Simulation summary

HSE06+D3 predicts that HfAg [P4/nmm] has a unit cell dimension a of 3.380 Å and a c-axis lattice parameter of 6.520 Å.

OFR2 gives D03 AlFe₃ a ΔEf of -0.17 eV per atom. As measured, it has a formation enthalpy of -78 kJ/mol (assessed experimental data).

PBEsol gives monoclinic Ba₂B₆O₁₃H₄ [P2₁] a unit cell dimension a of 6.785 Å, a lattice parameter b of 8.696 Å, a c-axis lattice parameter of 8.430 Å and a unit-cell angle β of 100.85 deg.

r2SCAN+U, with HSE06's ε∞ predicts that monoclinic CuBaB₂O₅ [C2] has a static εr of 7.5. When it is measured, the static permittivity is 7.3 (ceramic, microwave frequency).

r2SCAN0 predicts that TmAu2 [I4/mmm] has a unit cell dimension a of 3.654 Å and a c-axis lattice parameter of 8.899 Å. When it is measured, a = 3.648, c = 8.9 Å (MoSi2 type).

LDA predicts that wurtzite CdSe has a C33 of 90.7 GPa, a C44 of 13.6 GPa and a C66 of 15.1 GPa. Experimentally, it has a C33 of 84.51 GPa (wurtzite, single crystal, 298 K, adiabatic), a C44 of 13 GPa and a C66 of 14.3 GPa.

HSE06+D3 predicts that NaCl-type LiBr has a unit cell dimension a of 5.339 Å. In the lab, it shows a = 5.49 Å (NaCl structure, x-ray diffraction).

LDA predicts that orthorhombic CdCs₂Ge₃S₈ [P2₁2₁2₁] has a ΔEf of -0.72 eV per atom.

RPBE predicts that LiMgPO4 [Pnma] has a unit cell dimension a of 10.391 Å, a lattice parameter b of 6.055 Å and a c-axis lattice parameter of 4.795 Å. In experiments on LiMgPO4 (Pnma), a = 10.147, b = 5.909, c = 4.692 Å (diffraction, on the paper's own axes).

HSE06 predicts that fcc Rh has a Debye temperature θD of 515 K. In experiments on it, the Debye temperature is 478 K (from the low-temperature heat capacity, on a sample of 99.98% purity).

MS2 gives D022 Ni₃V [I4/mmm] a spin moment at the V site of 0.00 μB and a spin moment at the Ni site of 0.00 μB.

vdW-DF2 gives ZB InAs a cell volume per atom of 32.4 Å³/atom. Experimentally, InAs (F-43m) has a volume of 27.79 Å³/atom (diffraction).

vdW-DF-cx gives Ba3Gd2P4S16 [Pbcn] a ΔEf of -1.26 eV per atom.

LDA gives antifluorite PbMg₂ a cell volume per atom of 25.6 Å³/atom. Experiment gives PbMg2 (Fm-3m) a volume of 26.38 Å³/atom (293 K, diffraction).

r2SCAN+rVV10 predicts that L21 SnMnNi₂ has a ΔEf of -0.27 eV per atom. When it is measured, the formation enthalpy is -118.8 kJ/mol (298 K, direct reaction calorimetry).

r²SCAN predicts that tetragonal SnVRh₂ [I4/mmm] has a unit cell dimension a of 4.128 Å and a c-axis lattice parameter of 7.170 Å. In the lab, SnVRh2 (I4/mmm) shows a = 4.062, c = 7.291 Å (diffraction).

BLYP gives cubic Ga₄Mn [Im3̄m] a spin moment at the Mn site of 1.31 μB. In experiments on Ga4Mn (Im-3m), the ordered moment is 0.8 μB (cubic PtHg4 type, for Mn, 1.5 K, neutron powder diffraction).

BLYP gives tetragonal AuI [P4₂/ncm] (remark: it relaxed far from the starting structure) a ΔEf of -0.23 eV per atom. In experiments on it, the formation enthalpy is 0.2 kcal/mol, or 0.0043 eV/atom (298 K).

PBE predicts that monoclinic CrS [C2/c] has a ΔEf of -0.51 eV per atom. In experiments on it, the formation enthalpy is -155.65 kJ/mol (monoclinic, 298 K).

HSE06+D3 gives Ta4AlC3 [P63/mmc] a unit cell dimension a of 3.088 Å and a c-axis lattice parameter of 23.817 Å. Experiment gives it a = 3.09, c = 23.71 Å (β, 413 MAX phase).

vdW-DF-cx predicts that K2Cd(CN)4 [Fd-3m] has a cell volume per atom of 24.4 Å³/atom. In the lab, it shows a volume of 24.06 Å³/atom (diffraction).

RPBE gives cubic Fe₄PrP₁₂ [Im3̄] a shear modulus (isotropic average) of 113 GPa, a Young's modulus (isotropic average) of 271 GPa, an isotropic Poisson ratio ν of 0.195, a C11 of 306 GPa, a C12 of 68.9 GPa and a C13 of 68.9 GPa.

SCAN gives rock-salt KCl a P-wave velocity of 4.26 km/s, a shear wave velocity of 2.38 km/s and a Debye temperature θD of 243 K. As measured, it has a longitudinal speed of sound of 3.88 km/s (298 K), a transverse speed of sound of 2.17 km/s (from the shear modulus and density) and a Debye temperature of 230 K (low-temperature value).

MS2 predicts that wolframite-type WMgO₄ has a C33 of 295 GPa, a C44 of 77.0 GPa and a C66 of 46.2 GPa.

AM05 predicts that orthorhombic Ruddlesden–Popper Ni₃La₄O₁₀ [Cmce] has a unit cell dimension a of 5.362 Å, a lattice parameter b of 27.370 Å and a c-axis lattice parameter of 5.436 Å. When it is measured, a = 5.413, b = 27.96, c = 5.462 Å (diffraction, on the paper's own axes).

PBEsol gives VAu2 [Cmcm] a spin moment at the V site of 1.67 μB.

r²SCAN gives hexagonal Na₂O₂ [P6̄2m] a cell volume per atom of 12.3 Å³/atom. Experiment gives it a volume of 12.48 Å³/atom (diffraction).

CAM-B3LYP gives monoclinic LaCsP₄O₁₂ [P2₁] (on the r2SCAN structure) a calculated smallest valence-to-conduction band separation at the same k-point of 10.19 eV.

r2SCAN-L gives MnP-type PdGe [Pnma] a unit cell dimension a of 5.829 Å, a lattice parameter b of 3.571 Å and a c-axis lattice parameter of 6.323 Å. Experimentally, it has a = 5.782, b = 3.481, c = 6.259 Å (diffraction, on the paper's own axes).

B3LYP gives paramelaconite (Cu₄O₃) (remark: in its own antiferromagnetic order) a net magnetic moment μ of 0.00 Bohr magnetons per atom.

vdW-DF-cx gives forsterite (Mg₂SiO₄) [Pnma] a shear modulus (isotropic average) of 77.6 GPa, a Young's modulus (isotropic average) of 192 GPa, an isotropic Poisson ratio ν of 0.236, a C11 of 188 GPa, a C12 of 67.0 GPa and a C13 of 63.1 GPa. As measured, it has a shear modulus of 81.08 GPa (olivine, single crystal, 298 K, Hill average from single-crystal elastic constants, ultrasonic pulse), a Young's modulus of 201 GPa (orthorhombic, 293 K, polycrystal average from single-crystal data) and a Poisson's ratio of 0.238 (300 K, isotropic average from elastic moduli).

vdW-DF3-opt2 predicts that MoSi2-type Hf2Cu [I4/mmm] has a cell volume per atom of 18.3 Å³/atom. Experimentally, it has a volume of 18.64 Å³/atom (diffraction).